Within GGA-PBE, BaSrHfSnO6 (P4/nmm) is found to have an electron effective mass m* of 0.31 mₑ.
Measurements on unstrained Cs2SnCl6 (Fm-3m) find an optical gap of 4.39 eV (powder, UV-vis absorption edge). Within PBE+D3(BJ), vacancy-ordered double perovskite Cs2SnCl6 (Fm-3m) (-3% biaxial strain in the (110) plane) is found to have a computed bandgap energy of 2.51 eV.
MgSn₅O₆ (Pm) (P = 5 GPa) was studied in HSE06@PBE, where its computed minimum vertical band gap equals 1.527 eV.
Within PBE+D3(BJ), W₂S₃Se (P3m1) is found to have a computed bandgap energy of 0.84 eV.